Simulation summary

[r²SCAN] rutile GeO₂ (remark: doubtful: it includes the strain energy of another functional's geometry): energy relative to the P3221 structure = -91.84 meV/atom
[GGA-PBE] monoclinic CoO₄Pt₂Zn (P2/m, #10), -2% isotropic strain within the (100) plane: computed band gap = 0.00 eV
[PBEsol+U] PbMnO3 (P63/mmc): volume = 12.5 Å³/atom
[PET-OMat-S (machine-learned potential)] NaFeMnO4 (Imma) (remark: not the ground state): shear modulus (Hill average) = 45.06 GPa, Young's modulus (Hill average) = 120.1 GPa, Poisson's ratio (Hill average) = 0.333, longitudinal speed of sound in a polycrystal = 6.667 km/s, transverse speed of sound in a polycrystal = 3.338 km/s, elastic Debye temperature = 492.4 K
[SevenNet-l3i5+D3(BJ) (machine-learned potential)] Al4TeSe2S (P3m1): bulk modulus = 31 GPa
[HSE] tetragonal Ba₂O₆PV (P4/mmm, #123): computed band gap = 0.00 eV
[GFN1-xTB (tight binding)] trigonal PtS₂ (P-3m1, #164) (remark: without LO-TO splitting): highest zone-center phonon = 270 cm-1 [measured: PtS2 (P-3m1): highest zone-centre phonon = 343 cm⁻¹ (film, Raman)]
[optB88-vdW] orthorhombic Cs₄Ge₃S₃ (Fmm2, #42) (remark: doubtful: it includes the strain energy of another functional's geometry): formation energy = -0.72 eV/atom